A neutral missing Al atom (site 4 of 4) in GaAl<sub>4</sub>P<sub>4</sub>As [Cm] (30 atoms per supercell) was studied in PBE, where its avg. 1NN radial relaxation around the defect (+ outward, − inward) equals -0.077 Å and its largest atomic shift in the host crystal equals 0.193 Å. Pt2Si [P31m] was studied in r²SCAN, where its DOS within ~0.4 eV of E<sub>F</sub> equals 0.177 states/eV per atom. Within PBE, the Al<sub>4</sub>As<sub>3</sub>Sb(010) surface [Cm] (10.4-Å-thick slab) is found to have a CBM depth below vacuum of 4.45 eV. Within PBEsol, the BaRh<sub>2</sub>AsP(100) surface [I4mm] (4.0-Å-thick slab) is found to have a DOS within ~0.2 eV of E<sub>F</sub> of 1.044 states/eV per atom. Within PBEsol, the alpha-thorium disilicide(110) surface (7.2-Å-thick slab) is found to have a work function Φ of 3.81 eV. Within SCAN, CaCu5-type LaNi5 [P6/mmm] is found to have a DOS within ~0.4 eV of E<sub>F</sub> of 0.794 states/eV per atom, a spin polarization around the Fermi energy of -50.24 % and a max. atomic spin moment m<sub>s</sub> of 0.454 μ_B. A neutral missing Ni atom (site 1 of 2) in CoNi<sub>3</sub>Si<sub>8</sub> [C2/m] (36 atoms per supercell) was studied in PW91, where its DOS within ~0.4 eV of E<sub>F</sub> equals 0.269 states/eV per atom. Within r2SCAN+D3(BJ), Te substituting for Se in Mo<sub>2</sub>S<sub>3</sub>Se [P2<sub>1</sub>/m] (1 out of 4) is found to have a cell parameter a of 5.559 Å, a b of 3.214 Å, a c-axis lattice parameter of 12.71 Å, an avg. dopant–NN distance (3 neighbors) of 2.693 Å and a relative change in volume per atom of 2.017 %. Ag<sub>4</sub>AuBi [C2] was studied in PBE, where its crystal density equals 11.60 g/cm³, its mean NN distance equals 2.948 Å, its cell parameter a equals 9.450 Å, its b equals 5.251 Å, its c-axis lattice parameter equals 5.788 Å and its conventional unit-cell parameter β equals 123.4 degrees. the alpha-cristobalite-like carbon dioxide(001) surface [P4<sub>1</sub>2<sub>1</sub>2] (4.2-Å-thick slab) was studied in HSE06, where its IP equals 10.63 eV. The (100) surface of Ga2PAs [C2/m] (13.1 Å film) was studied in PBE, where its surface formation energy equals 0.91 J/m². Within HSE06+D3(BJ), Ge substituting for B in B<sub>2</sub>Te<sub>5</sub> [I4/m] (1 out of 8) is found to have a calculated occupied-unoccupied gap of 0.000 eV. the TiSiC<sub>2</sub>(11-20) surface [R3m] (9.5-Å-thick slab) was studied in PBE, where its CBM depth below vacuum equals 3.46 eV. Within PBE+D3(BJ), a sheet of BiTeCl [P63mc] (2 layers) is found to have a hole effective mass m<sub>h</sub>* harmonically averaged over directions of 1.587 m_0. Within PBE, a neutral Hf antisite on the Zr site in HfZrC<sub>2</sub> [R-3m] (28 atoms per supercell) is found to have a DOS within ~0.4 eV of E<sub>F</sub> of 0.155 states/eV per atom. Within MACE-MPA-0 (machine-learned potential), L12 PdCu3 [Pm-3m] is found to have an atomic volume of 12.9 Å^3/atom. Experimentally, PdCu3 (Pm-3m) has a volume of 12.56 Å³/atom (diffraction).